[r²SCAN] Li6HfZr2N6 [P-31m, No. 162]: cell volume per atom = 10.0 Å³ per atom
[r²SCAN] BaSc3GeN2 [I4/mmm]: enthalpy of formation = -1.46 eV per atom
[r²SCAN] CsCuHfS3 [Cmcm, No. 63]: rigidity modulus = 30 GPa, E = 73 GPa
[r²SCAN+U] Fe13Ti7O30 [P1, No. 1], neutral missing oxygen atom, O-rich: formation energy = 3.68 eV
[an estimate of Ce³⁺'s light (r²SCAN+U ΔSCF and a learned potential's force constants)] Ba2LuSi2O2S4F3 [P4/mmm]: estimated Stokes shift of the Ce³⁺ emission = 0.17 eV, estimated FWHM of each of the two Ce³⁺ emission bands at 300 K = 163 meV
[r²SCAN+rVV10] Mg3WN4 [P-43m, No. 215]: enthalpy of formation = -1.05 eV per atom
[r²SCAN+rVV10] GaAlAs2 [P63mc, No. 186]: ρ_calc = 4.53 g/cm3, E_hull (compound itself excluded from the hull) = 6 meV atom⁻¹, cohesive energy = 3.74 eV per atom
[r²SCAN] PbHgCd4O4(BO3)2 (001) surface [Pnma, No. 62]: specific surface energy = 0.79 J m⁻²
[r²SCAN] Hf3Pb2C2 [P-6m2, No. 187]: elongation ratio of the Wulff shape = 1, equilibrium crystal shape (ECS) flatness = 4.35, Wulff area fraction of the main facet family = 70 %, ⟨γ⟩_Wulff = 0.67 J m⁻², 5 nm particle formation energy = -0.590 eV per atom, sphericity of the Wulff shape = 0.63
[r²SCAN] Zr2CSb2 [P-3m1, No. 164]: cell volume per atom = 22.1 Å³ per atom
[r²SCAN+rVV10] SbO(PO4) [P4/n, No. 85]: total magnetic moment per atom = 0.00 μB/atom
[r²SCAN] W4Pd2C3 (0001) surface [P63/mmc, No. 194]: specific surface energy = 1.58 J m⁻²
[r²SCAN] K3GdSc2O6 [C2/m, No. 12]: rigidity modulus = 60 GPa, E = 150 GPa
[r²SCAN+rVV10] AuRh2Te4 [P-1, No. 2]: compression modulus = 93 GPa
[HSE06] MgTh2O2Te3 [I4/mmm, No. 139]: calculated min. direct gap = 0.60 eV, calculated electronic band gap E_g with SOC included = 0.39 eV
[r²SCAN+rVV10] CdZnS2 [R32, No. 155]: cell volume per atom = 27.4 Å³ per atom
[r²SCAN] LiVP [P4/nmm, No. 129]: rigidity modulus = 44 GPa, E = 109 GPa
[r²SCAN] Ba17HgSb6(BO3)6 [P31m], (0001) surface (remark: may be polar): specific surface energy = 0.60 J m⁻²
[r²SCAN+rVV10] Ba2PdH4 [P1], (01-2) surface: specific surface energy = 0.65 J m⁻²
[revTPSS] KHf4Nb2N9 [C2/m, No. 12]: cell volume per atom = 15.7 Å³ per atom
[r²SCAN] YPtAsO6 [P-31c, No. 163]: enthalpy of formation = -1.91 eV per atom
[r²SCAN] Cu13Ge2 [P-1, No. 2]: total magnetic moment per atom = 0.00 μB/atom
[HSE06] silver orthomolybdate [Cmcm, No. 63]: calculated VBM–CBM gap = 3.39 eV [observed: Ag2MoO4 (Fd-3m): optical gap 3.38 eV (the highest of five samples, the lowest being 3.30 eV, at an unstated temperature, by diffuse reflectance, on a powder)]
[r²SCAN+rVV10] Sc5AsS4 (105) surface [Immm, No. 71]: specific surface energy = 0.82 J m⁻²
[HSE06] Cs12(HF)(SH)6(SeH)4Te [Pm, No. 6]: calculated VBM–CBM gap = 3.38 eV
[the RPA on formation and cohesion (on r²SCAN's orbitals)] Ba2NiGe2 [P21/m, No. 11]: compound formation energy from RPA total energies = -0.49 eV per atom, RPA atomization energy per atom = 3.61 eV per atom
[r²SCAN] marcasite-type ruthenium diantimonide (010) surface [Pnnm, No. 58]: specific surface energy = 1.19 J m⁻²
[HSE06] LiCa7V4O12 [P3m1]: largest atomic magnetic moment = 2.23 Bohr magnetons, saturation magnetic polarisation J_s = 0.04 T, E(lowest non-FM order) − E(FM) = -70 meV per magnetic atom
[r²SCAN] Sr8Al12SnO24 (110) surface [Pm-3m, No. 221]: specific surface energy = 1.05 J m⁻²
[r²SCAN+U] Rb2FeSi3O9 [P-1, No. 2]: ρ_calc = 3.74 g/cm3, E_hull (compound itself excluded from the hull) = 48 meV atom⁻¹
[r²SCAN+rVV10] CsBiHf2S6 [Pnma, No. 62]: cell volume per atom = 25.9 Å³ per atom
[r²SCAN] SnSi2P3 [P4/m]: total magnetic moment per atom = 0.00 μB/atom